First-principles data

* CuAlSe₂ (#122): HSE06 calculated band gap with spin-orbit coupling 2.31 eV; vs lab value: band gap = 2.67 eV (295 K)
* CuCl (F-43m): dielectric-dependent hybrid r²SCAN calculated band gap with spin-orbit coupling 3.07 eV; vs lab value: band gap = 3.3 eV (at the zone centre)
* ZnSiAs₂ (#122): dielectric-dependent hybrid r²SCAN calculated band gap with spin-orbit coupling 1.80 eV; vs lab value: band gap = 1.7 eV (chalcopyrite, 300 K, direct)
* InAs (#216): HSE06 calculated band gap with spin-orbit coupling 0.29 eV; vs lab value: band gap = 0.36 eV (zincblende, 298 K)
* CuInTe₂ (#122): r²SCAN+rVV10 calculated band gap with spin-orbit coupling 0.27 eV; vs lab value: band gap = 1.06 eV
* BAs (#216): HSE06 calculated band gap with spin-orbit coupling 1.76 eV; vs lab value: band gap = 1.82 eV (zincblende)
* ZnSnAs₂ (#122): HSE06 calculated band gap with spin-orbit coupling 0.67 eV; vs lab value: band gap = 0.7 eV (polycrystal, thermal gap from Arrhenius slope of high-temperature conductivity)
* AgAlSe₂ (#122): HSE06 calculated band gap with spin-orbit coupling 2.32 eV; vs lab value: band gap = 2.55 eV (chalcopyrite)